Simulation summary

α-BaZr(PO4)2 (space group C2/m)
functional: r²SCAN+rVV10
formation energy per atom: -3.12 eV/atom

Gd$_{2}$AsO$_{5}$ (space group P4/n), (101) facet
functional: r2SCAN
surface energy per unit area: 0.86 J/m²

Y$_{3}$Au$_{4}$Zn$_{2}$ (space group Amm2)
functional: r²SCAN+rVV10, harmonic
lowest phonon frequency at cell-doubling wave vectors from r2SCAN (negative values denote imaginary modes): 39 cm^-1
maximum Γ-point phonon frequency ω$_{max}$ (r²SCAN, no non-analytic term correction): 168 cm^-1
min. optical phonon freq. at Γ (DFT-r2SCAN, neg. if imag.): 65 cm^-1
avg. phonon freq. (DFT, r2SCAN): 109 cm^-1
DFT-r2SCAN zero point energy: 20.2 meV per atom
ratio of the frequencies just above and just below the lowest phonon gap in r2SCAN (1 for a gapless spectrum): 1

K2Sb3Te6 (space group C2/m), wavelength: 633, thickness: 10
functional: r²SCAN+rVV10
lowest principal plasma energy: 0.54 eV
ω$_{p}$,mid/ω$_{p}$,max (principal values): 0.99
reflectivity at 633 nm: 44 %
plasmonic figure of merit −ε′/ε″ at 633 nm: 0.00
L*: 75
a*: -2

SrIn$_{2}$As$_{2}$ (space group P6$_{3}$/mmc)
functional: Boltzmann equation in r²SCAN+rVV10
relative coherence contribution to the lattice thermal conductivity at 300 K (BTE, r2SCAN): 2.00 %
average frequency-normalised phonon linewidth at 300 K (Boltzmann transport, r2SCAN): 0.90 %

FeCoB (space group Fmmm)
functional: r2SCAN
incompressibility: 264 GPa

Lu$_{5}$Pb$_{3}$ (space group P6$_{3}$/mcm), (10$\bar{1}$0) facet
functional: r2SCAN
vacuum work function: 4.29 eV

ordered CuGaSe$_{1.5}$S$_{0.5}$ (space group C2)
functional: r2SCAN
incompressibility: 73 GPa

Au2O3 (space group Fdd2)
functional: HSE06
computed E$_{g}$: 2.52 eV

NiPdSi$_{2}$ (space group P2$_{1}$/m)
functional: linear response in r²SCAN
electron-phonon coupling constant λ: 0.33

ScMoSi (space group Pnma)
functional: r2SCAN
V/N: 16.9 Å³ per atom

Sc3SbTe3 (space group Pm-3m)
functional: r²SCAN+rVV10
formation energy per atom: -1.25 eV/atom

CaLa4Mo2O12 (space group P-1)
functional: r²SCAN+U
V/N: 14.7 Å³ per atom

ordered Cd$_{0.2}$Zn$_{0.8}$Se (space group I$\bar{4}$)
functional: HSEsol
computed E$_{g}$: 2.12 eV
lab value: Cd0.2Zn0.8Se (alloy, zincblende, F-43m): band gap = 2.37 eV (film, 300 K, spectroscopic ellipsometry)

KBaGa (space group P$\bar{3}$m1), wavelength: 633, thickness: 10
functional: PBEsol
lowest principal plasma energy: 2.16 eV
ω$_{p}$,mid/ω$_{p}$,max (principal values): 1
reflectivity at 633 nm: 52 %
plasmonic figure of merit −ε′/ε″ at 633 nm: 0.67
L*: 74
a*: -2

Bi$_{3}$AsTe$_{6}$ (space group R3m)
functional: Boltzmann equation in r²SCAN+rVV10
average frequency-normalised phonon linewidth at 300 K (Boltzmann transport, r2SCAN): 22.61 %

ZrMnSi (space group Pnma), (210) facet
functional: r²SCAN+rVV10
surface energy per unit area: 2.13 J/m²

ZrIr (space group Pm$\bar{3}$m), (211) facet
functional: r2SCAN
remark: perhaps lowered by a distortion
surface energy per unit area: 1.45 J/m²

Sr$_{2}$FeN$_{2}$ (space group P$\bar{1}$)
functional: r2SCAN
G: 33 GPa
tensile modulus: 87 GPa

Na4Cu3FeO8 (space group R-3m)
functional: r2SCAN
magnetic moment per atom: 0.00 Bohr magnetons per atom

CdNiP2O7 (space group C2)
functional: r²SCAN+U, with HSE06's ε∞
highest Γ-point phonon frequency including LO–TO splitting: 1219 cm^-1

calcite-type AlBO$_{3}$ (space group R$\bar{3}$c)
functional: r²SCAN, harmonic
min. optical phonon freq. at Γ (DFT-r2SCAN, neg. if imag.): 322 cm^-1
maximum Γ-point phonon frequency ω$_{max}$ (r²SCAN, no non-analytic term correction): 1266 cm^-1
lowest phonon frequency at cell-doubling wave vectors from r2SCAN (negative values denote imaginary modes): 201 cm^-1
largest imaginary phonon frequency (r2SCAN, given as negative, 0 if none): 0 cm^-1
max. phonon freq. (r2SCAN): 1452 cm^-1
avg. phonon freq. (DFT, r2SCAN): 615.9 cm^-1

Cs$_{3}$TaO$_{4}$ (space group Pmmn), ISPIN = 1
functional: r2SCAN
computed E$_{g}$: 4.23 eV

Zr$_{6}$Co$_{16}$Ge$_{7}$ (space group Fm$\bar{3}$m), (110) facet
functional: r2SCAN
surface energy per unit area: 2.08 J/m²